We ran PET-OMat-S (machine-learned potential) on Zr4NiGa (space group P4/mcc) and found that its volume per atom is 19 A^3/atom.
Experimentally, Pt2Si (I4/mmm) has a volume of 15.49 Å³/atom (diffraction). When Pt2Si (space group P63/mmc) is calculated with SevenNet-l3i5 (machine-learned potential), the volume per atom is 15 A^3/atom.
We ran PBEsol on BaScRhO6 (space group P-31c) (-1% biaxial strain in the (0001) plane) (remark: doubtful) and found that its volume per atom is 15 A^3/atom.
When ordered Mg0.25Cd0.75O (space group Pmmm) (biaxially strained by -1.5% in the (001) plane) is calculated with TPSS, the calculated band gap is 0.0 eV.
When SnSeS (space group P-3m1) is calculated with r²SCAN+D3(BJ), the ρ is 5.171 g/cm³, the average nearest-neighbor distance is 2.634 Å, the unit-cell parameter a is 3.743 Å, the length of lattice vector c is 24.32 Å and the Sn-site bond length averaged over the 6 nearest neighbours is 2.641 Å.
When C17H13F3O5S (space group P-1) (at a pressure of 1 GPa) is calculated with rVV10 (remark: doubtful), the unit-cell parameter a is 7.943 Å.
We ran PBEsol on Li2YScTe4 (space group Imma) and found that its E − E(P2/m ordering) is -0.375 meV per atom.
Measurements on NbCo2 (MgCu2 type, Fd-3m) find a Debye temperature of 495 K (calorimetric, extrapolated to 0 K). We ran r2SCAN on NbCo2 (space group C2/m) (remark: doubtful: it relaxed to a cell whose proportions differ from the given one's by over 8%) and found that its polycrystalline longitudinal elastic wave velocity vl is 5.369 km/s, its speed of sound (shear waves, polycrystal) is 2.386 km/s and its Debye temperature from elastic constants is 340.7 K.